Computed values

* ordered AlSBr₀.₂₅Cl₀.₂₅I₀.₅ [P1, #1]: HSE06+D3(BJ) lowest optical phonon at the zone centre (negative if imaginary) 39.86 cm⁻¹
* zinc-blende CdSe, +3% uniaxial deformation along [110]: N12 calculated band gap 0.50 eV; vs experiment: unstrained CdSe (zincblende, F-43m): band gap 1.7 eV (300 K)
* SrAuAs [P6₃/mmc, #194]: DFT-r2SCAN volume 24.8 Å³/atom
* ZrAu [P4/nmm, #129]: DFT-PBEsol resistivity times mean free path, ρλ (in the basal plane) 11.75 10⁻¹⁶ Ω m², resistivity times mean free path, ρλ (along c) 16.65 10⁻¹⁶ Ω m²
* ordered SrMgPtSi₁.₅Ge₀.₅ [C2, #5]: DFT-PBEsol lowest optical phonon at the zone centre (negative if imaginary) 76.48 cm⁻¹
* Sb₅AlN₃P₃ [P3m1, #156]: DFT-HSE06 mean electron effective mass 0.37 m_e
* Sc₃GaO [Pmmm, #47]: optB88-vdW (remark: doubtful: it includes the strain energy of another functional's geometry) formation energy -1.64 eV/atom
* ordered Cd₀.₂Hg₀.₈S [I4̄, #82]: Stillinger-Weber (force field) volume 25.1 Å³/atom
* CuAl [Pm3̄m, #221], under biaxial strain of +2.4% in the (001) plane: EAM (force field) volume 11.8 Å³/atom; vs experiment: unstrained CuAl (C2/m): volume 14.03 Å³/atom (diffraction)
* Nb₂WTiC₄ [P3m1, #156]: DFT (LDA) density of states within about 0.2 eV of the Fermi level 0.660 states/eV per atom
* InGaBAlAs4 [Pm]: DFT-PBEsol shear modulus (Hill average) 40.83 GPa, Young's modulus (Hill average) 103.2 GPa, Poisson's ratio (Hill average) 0.264, Vickers hardness (empirical estimate) 6.166 GPa, longitudinal speed of sound in a polycrystal 5.029 km/s, transverse speed of sound in a polycrystal 2.847 km/s
* SrCaAg2Cu2Si4 [C222]: DFT-PBEsol volume 17.7 Å³/atom